Calculated properties

Formula; Space group; System; Functional; Remark; Result; experiment
Mo₄GeC₂As; P6̄m2, hexagonal; -; DFT-HSE06; -; theoretical energy gap 0.00 eV; -
Lu2SnO; P4/nmm; -; DFT-HSE06; -; average DOS within approximately ±0.2 eV of the Fermi level 0.094 states/eV per atom; -
CoMoWTi; Imm2, orthorhombic; lattice parameters set to TiNbMoCo values; vdW-DF-cx; -; "average DOS within approximately ±0.2 eV of the Fermi level 1.083 states/eV per atom; Fermi velocity averaged over the Fermi surface 2.978 10⁵ m/s; spin polarization near E_F 9.24 %; maximum local spin moment 1.021 μB"; -
Al₂Cr₅Ti; P4̄m2, tetragonal; -; rev-vdW-DF2; -; average DOS within approximately ±0.2 eV of the Fermi level 0.780 states/eV per atom; -
GeC (germanium carbide); P6₃/mmc, hexagonal; -1.2% uniaxial strain parallel to [0001]; rev-vdW-DF2; -; lowest Γ-point phonon frequency excluding acoustic modes (imaginary reported as negative) -27.38 cm⁻¹; -
PdS6Br2; P-1; +0.5% uniaxial strain along [001]; r2SCAN+rVV10; -; "direction-averaged hole mass m_h (harmonic mean) 1.292 m_e; ΔE vs. the undeformed cell 0.019 meV/atom; axial stress under uniaxial loading (tensile positive) 0.091 GPa"; -
NiAs-type NbS; P63/mmc; -; DFT (LDA); -; "average DOS within approximately ±0.2 eV of the Fermi level 0.688 states/eV per atom; Fermi velocity averaged over the Fermi surface 5.056 10⁵ m/s"; -
Pt₂SnSTe₄Se; Cm, monoclinic; +4.5% [001]/[010] shear strain; r2SCAN+D3(BJ); -; "average DOS within approximately ±0.2 eV of the Fermi level 0.158 states/eV per atom; ΔE vs. the undeformed cell 1.812 meV/atom; τ 0.501 GPa"; -
Ta₂N (ditantalum nitride); P3̄1m, trigonal; -2.4% uniaxial strain parallel to [11̄00]; DFT-r2SCAN; -; atomic volume 13.2 Å³ per atom; -
Co₃Pt₂Mn; C2/m, monoclinic; -0.75% uniaxial strain parallel to [010]; DFT-HSE06; doubtful: the cell isn't fully relaxed; atomic volume 14.0 Å³ per atom; -
CoAg2Cu; P4/mmm; -; rSCAN; doubtful: it includes the strain energy of another functional's geometry; ΔH_f 0.28 eV atom⁻¹; -
MgC₂ (magnesium acetylide); P4₂/mnm, tetragonal; -; rev-vdW-DF2; -; B_0 82 GPa; -
AlAuS₂; R3m, rhombohedral; -; DFT (LDA); doubtful; average electron effective mass 0.14 m_e; -
GaIrTiSr; F4̄3m, cubic; -; PET-OMAD-S (machine-learned potential); -; lowest Γ-point phonon frequency excluding acoustic modes (imaginary reported as negative) 112.3 cm⁻¹; -
Ca₆SO₂Br₆; P3̄1m, trigonal; -; HSE06+D3(BJ); -; B_0 32 GPa; -
ordered TiSSe₀.₇₅Te₀.₂₅; P3m1, trigonal; lattice parameters set to Hf₄S₄Se₃Te values; rev-vdW-DF2; -; theoretical energy gap 0.00 eV; -
La3GeS2; C2/c; -; MACE-MPA-0 (machine-learned potential); -; atomic volume 27.3 Å³ per atom; -
ordered CuI₀.₇₅Cl₀.₂₅; P4̄3m, cubic; (001) in-plane biaxial strain of -1.5%; GLLB-SC; -; theoretical minimum direct band gap 2.383 eV; -
ReCrO₆; P4/mmm, tetragonal; lattice parameters set to CrMoO₆ values; LAK; -; average DOS within approximately ±0.2 eV of the Fermi level 0.309 states/eV per atom; -
HfMg₂GeO₆; R3, rhombohedral; +3.6% uniaxial strain parallel to [0001]; WC; -; theoretical minimum direct band gap 3.963 eV; -
PdO₂F; C222₁, orthorhombic; (010) in-plane biaxial strain of -3%; DFT-r2SCAN; -; theoretical energy gap 0.00 eV; -
ε-dititanium nitride; P4₂/mnm, tetragonal; -; DFT-PBEsol; -; atomic volume 12.0 Å³ per atom; volume 12.37 Å³/atom (diffraction)
BaCaMnO4; I4mm; -; DFT-r2SCAN; doubtful; direction-averaged hole mass m_h (harmonic mean) 1.360 m_e; -
ordered W₀.₅Mo₀.₅NbAs₂; Pmm2, orthorhombic; -; DFT-r2SCAN; -; average DOS within approximately ±0.2 eV of the Fermi level 0.454 states/eV per atom; -
CuUBa₂S₆; Fm3̄m, cubic; -; AM05; -; average DOS within approximately ±0.2 eV of the Fermi level 0.787 states/eV per atom; -
NbFeF₆; Fm3̄m, cubic; -; rVV10; -; net magnetic moment μ 0.38 μ_B/atom; -
CuSrSeF; P4/nmm, tetragonal; -; WC; -; average electron effective mass 0.22 m_e; -
PtCoMnHf; Pmmm, orthorhombic; -; DFT-PBEsol; doubtful; "spin-orbit-induced magnetic anisotropy energy (positive for an easy axis) 0.136 meV/atom; uniaxial magnetocrystalline anisotropy constant K_u (positive for easy axis) 1.531 MJ/m³"; -
MoNbSe₄; R3m, rhombohedral; -; BEEF-vdW; -; average DOS within approximately ±0.4 eV of the Fermi level 0.401 states/eV per atom; -
rocksalt gallium nitride; -; (110) in-plane biaxial strain of -0.75%; DFT-r2SCAN; -; atomic volume 9.3 Å³ per atom; unstrained GaN (P63mc): volume 11.52 Å³/atom (diffraction)
HP-clinoenstatite magnesium metasilicate; -; -; WC; -; theoretical minimum direct band gap 4.852 eV; MgSiO3 (enstatite, Pbca): band gap 8.8 eV (300 K, normal-incidence specular reflectance)
ScAg₂SbSe₄; Cmme, orthorhombic; -; PET-MAD-S 1.6 (machine-learned potential); -; lowest Γ-point phonon frequency excluding acoustic modes (imaginary reported as negative) -57.89 cm⁻¹; -